| formula | symmetry | system | theory | remark | result | measured |
|---|---|---|---|---|---|---|
| rock-salt LaAs | Fm-3m | Sr substituting for La, 1 in 27 | PET-MAD-S 1.6 (machine-learned potential) | - | substitution energy 1.03 eV | - |
| sinoite (Si₂N₂O) | - | (010) surface, 11.1 Å thick layer | DFT (PBE) | - | IP 6.59 eV | - |
| nickeline (NiAs) | No. 194 | (112̄0) surface, 5.5 Å thick layer | revPBE+SOC | - | computed band gap 0.00 eV | bulk NiAs (niccolite, P63/mmc): band gap 0 eV (metallic, no gap) |
| CoTi | - | (110)-oriented slab, ca. 8 Å thick, outermost titanium exchanged for platinum | DFT-LDA | - | magnetization M 0.48 Bohr magnetons per atom | - |
| CsNC | No. 38 | neutral C-on-N antisite (C_N), 36-atom supercell, referenced to the pure elements | DFT (r2SCAN) | doubtful: it includes the strain energy of another functional's geometry | defect formation energy 4.65 eV | - |
| Pd₄Pt₂Ge₃ | No. 38 | - | PET-OMat-S (machine-learned potential) | - | GH 35.48 GPa; polycrystalline Young's modulus (Hill) 99.09 GPa; highest zone-center phonon frequency of the computed cell 231.8 cm-1; mixing energy relative to Pt₂Ge and Pd₂Ge in the P6̄2m structure -33.93 meV/atom; polycrystalline Poisson's ratio ν (Hill average) 0.397; longitudinal acoustic velocity (polycrystalline average) 4.125 km s⁻¹ | - |
| Ga6Te3Se2S | - | sheet | GLLB-SC | - | computed band gap 2.45 eV | - |
| WSe₂ | - | 2D slab | DFT (PBEsol) | - | computed largest energy gap near the Fermi level 1.699 eV; computed highest occupied to lowest unoccupied eigenvalue gap 1.699 eV | - |
| Ba₄ZrTiSn₂O₁₂ | No. 139 | - | DFT (PBE) | - | crystallographic density Dx 6.506 g cm⁻³; mean nearest-neighbour distance 2.221 Å; a 5.872 Å; c-axis lattice parameter 16.55 Å; mean separation ⟨d⟩ between titanium and its 6 closest neighbors 2.011 Å; mean separation ⟨d⟩ between zirconium and its 6 closest neighbors 2.117 Å | - |
| TiSiO₄ | No. 3 | - | SCAN | doubtful: it includes the strain energy of another functional's geometry | heat of formation -3.16 eV per atom | - |
| ordered Hg₀.₅Zn₀.₅Te(112̄0) slab | No. 160 | 6.7 Å thick layer | RPBE | - | surface energy per unit area 0.18 J m⁻² | - |
| MgB₂Si₂ | No. 14 | - | rSCAN | - | N(E) within ~0.4 eV of EF 0.225 states/eV per atom | - |
| galena (PbS) | No. 225 | (001) surface, 8.8 Å thick layer | DFT (PBE) | - | IP 4.49 eV | PbS (Fm-3m): ionisation energy 5 eV (photoemission threshold) |
| BaSrRu2O6 | Amm2 | neutral Ru interstitial, 30-atom cell, from the pure elements | DFT-LDA | doubtful: it includes the strain energy of another functional's geometry | defect formation energy 2.56 eV | - |
| RbO₃Br | No. 160 | - | DFT (r2SCAN) | - | a 6.204 Å; c-axis lattice parameter 8.091 Å; crystallographic density Dx 3.942 g cm⁻³; mean nearest-neighbour distance 1.944 Å; separation of the closest pair of atoms 1.664 Å | a = 6.218, c = 8.099 Å (298 K, X-ray powder diffraction) |
| Sn₉Se₁₆Cl₂ | No. 160 | distant dopant pair | PBE+D3 | doubtful: it includes the strain energy of another functional's geometry | E(pair) − E(isolated defects) 0.026 eV | - |
| SnGeSSe | R3m | (11-20) surface, 8.0 Å film | r2SCAN+rVV10 | doubtful: it includes the strain energy of another functional's geometry | surface energy per unit area 0.35 J m⁻² | - |
| ordered W₀.₅Mo₀.₅Si₂(110) slab | No. 67 | 7.8 Å thick layer | DFT (r2SCAN) | - | N(E) within ~0.2 eV of EF 0.410 states/eV per atom | - |
| LaZnSbO(100) slab | No. 129 | 6.4 Å thick layer | DFT (PBE) | - | surface energy per unit area 0.65 J m⁻² | - |
| antifluorite Li₂Se(111) slab | No. 225 | 13.7 Å thick layer | PBE0@PBE | - | computed band gap 4.73 eV | - |
| ZrSSe | No. 74 | - | DFT (r2SCAN) | - | computed band gap 0.36 eV | ZrSSe (P-3m1): band gap 1.46 eV (single crystal, n-type, approximate) |
| InScS₃(101̄0) slab | No. 194 | 10.8 Å thick layer | rev-vdW-DF2 | - | IP 5.95 eV | - |
| SnGe | Pmma | (001) surface, 12.3 Å film, hydrogen-capped | DFT (PBEsol) | - | computed band gap 0.00 eV | - |
| ZrTi₂N₃(001) slab | No. 71 | 13.9 Å thick layer | DFT (PBE) | - | N(E) within ~0.2 eV of EF 0.395 states/eV per atom | - |
| FeB-type TiSi | Pnma | (001) surface, 10.0 Å film | DFT (PBE) | - | surface energy per unit area 2.42 J m⁻² | - |
| Ta2CuAl | Pmmm | - | PET-MAD-S 1.6 (machine-learned potential) | without LO-TO splitting | highest-frequency Γ mode without LO–TO splitting 349 cm-1 | - |
| MoSiC2 | P63mc | (11-20) surface, 7.7 Å film | MACE-MPA-0 (machine-learned potential) | - | surface energy per unit area 2.13 J m⁻² | - |
| Pt₃Pd₃GeSi₂ | No. 38 | - | DFT (PBEsol) | - | heat of formation -0.62 eV per atom | - |
| Cr3MnGaAl | P4mm | - | DFT (PBEsol) | - | volume 12.0 Å^3/atom | - |
| ordered Mg₂Si₀.₂₅Ge₀.₇₅ | No. 221 | - | WC | - | volume 21.7 Å^3/atom | - |
| Hf₃S₄Se₂ | No. 8 | - | MACE-MPA-0+D3(BJ) (machine-learned potential) | without LO-TO splitting | highest-frequency Γ mode without LO–TO splitting 320 cm-1 | - |
| PtPdTe4 | P-3m1 | S substituting for Te (next to 3 Pt), 1 in 16 | DFT (PBEsol) | - | N(E) within ~0.4 eV of EF 0.435 states/eV per atom | - |